r²SCAN gives Sc2GaAlO6 (space group Cm) a shortest Sc nearest-neighbour distance of 1.961 angstrom and a longest Sc–X distance (X = first-shell neighbor) of 2.247 angstrom.
GFN1-xTB (tight binding) predicts that GeSi₄C₄Sn (space group Imm2) (biaxially strained by -1% in the (001) plane) has a density of states within about 0.2 eV of the Fermi energy of 0.179 states/eV per atom, a strain energy E_s of 2.157 meV/atom and an average in-plane stress (tensile positive) of -2.617 GPa.
GGA-PBE gives Mg₂GeZnO₄ (space group P4mm) a formation energy per atom of -1.8 eV/atom.
GGA-PBEsol gives nickel copper nitride (Ni₂Cu₂N) (space group P4/mmm) a maximum local spin moment of 0.226 Bohr magnetons.
revPBE gives titanium ruthenium nickel silicide (TiRuNi₂Si₈) (space group Cmmm) a density of states within about 0.4 eV of the Fermi energy of 0.319 states/eV per atom.
MACE-MPA-0 (machine-learned potential) predicts that rock-salt KCl (space group Fm3̄m) (at p = 1 GPa) has a mean atomic volume of 31 A^3/atom. Measurements on KCl (Fm-3m) at ambient pressure find a volume of 31.15 Å³/atom (diffraction).
rVV10 gives NbTiMo2Te8 (space group Pmm2) a density of states within about 0.4 eV of the Fermi energy of 0.656 states/eV per atom.
r²SCAN predicts that hafnium zirconium nitride (HfZr₂N₃) (space group P3̄m1) (remark: doubtful: it includes the strain energy of another functional's geometry) has a formation energy per atom of -2.0 eV/atom.
optB86b-vdW gives a sheet of vanadium tin selenide (VSnSe₄) an electron work function of 5.6 eV.
optB88-vdW gives AuNaC₂N₂ (space group R3̄) (at p = 5 GPa) (remark: doubtful) a reciprocal of the direction-averaged inverse hole effective mass of 0.165 m₀.
MACE-MPA-0 (machine-learned potential) predicts that BeSO4 (space group F-43m) has a mean atomic volume of 15 A^3/atom. Experiment gives BeSO4 (I-4) a volume of 11.59 Å³/atom (diffraction).
PBE+D2 gives scandium aluminum oxide (ScAlO₃) (space group R3) (R3-ordered, unlike-pair fraction 50%) (remark: doubtful) an effective mass of electrons of 3.79 m₀.
GGA-PBE gives AlIn₅SbPAs₄ (space group Pm) a mean atomic volume of 29 A^3/atom.
GGA-PBEsol predicts that MoZrNb₂Ta₂N₆ (space group P6̄) (in the Ta₂Nb₂VMoN₆ lattice) has a density of states within about 0.4 eV of the Fermi energy of 0.121 states/eV per atom.
vdW-DF2 predicts that hafnium titanium oxide (HfTiO₄) (space group Pmn2₁) (remark: doubtful) has a reciprocal of the direction-averaged inverse hole effective mass of 3.986 m₀.
optB88-vdW predicts that rhombohedral Al₄C₃ (-1% [0001] uniaxial strain) has a computed E_g (direct) of 2.088 eV.
r²SCAN predicts that tungsten arsenide (WAs) (space group I4₁md) has a ρ_calc of 13.22 g/cc, an average nearest-neighbor distance of 2.555 angstrom, a unit cell dimension a of 3.356 angstrom, a unit-cell edge length c of 11.54 angstrom and a mean W-site bond distance (CN = 6) of 2.558 angstrom.
HSE06@PBE gives tin oxide (SnO₂) (space group Fd3̄m) a computed E_g (direct) of 3.508 eV. Experiment gives SnO2 (P42/mnm) a band gap of 3.6 eV (300 K, optical).
r²SCAN predicts that B20 CoSi (at p = 2 GPa) has a unit cell dimension a of 4.371 angstrom, a ρ_calc of 6.919 g/cc, an average nearest-neighbor distance of 2.289 angstrom, a shortest Co nearest-neighbour distance of 2.289 angstrom, a longest Co–X distance (X = first-shell neighbor) of 2.690 angstrom and a relative volume variation of -0.792 %. In experiments on CoSi (FeSi type, P213) at ambient pressure, the density is 6.506 g/cm³. In experiments on CoSi (P213) at ambient pressure, a = 4.433 Å (single crystal, X-ray diffraction).
SevenNet-0 (machine-learned potential) predicts that NbMoGa₁₀ intermetallic (space group R3̄) has a K_0 of 86 GPa.
GGA-PBEsol predicts that Mn2SSe (space group R-3m) (+4.5% biaxial strain in the (0001) plane, other dimensions held) has a net magnetization of 0.0 Bohr magnetons per atom.
GGA-PBEsol gives TiHfLaKO₆ (space group Pmm2) ((100) biaxial strain, ε_∥ = +2.4%, ε_⊥ = 0) an effective mass of electrons of 1.54 m₀.
GGA-PBEsol gives W3Mo5N8 (space group P-3m1) (remark: doubtful: it includes the strain energy of another functional's geometry) an energy relative to the Cm ordering of -1.669 meV/atom.
GGA-PBE gives Mg₂STe (space group P3m1) (biaxially strained by -1.2% in the (112̄0) plane) an ε_zz (z normal to the (112̄0) plane) of 1.223 %.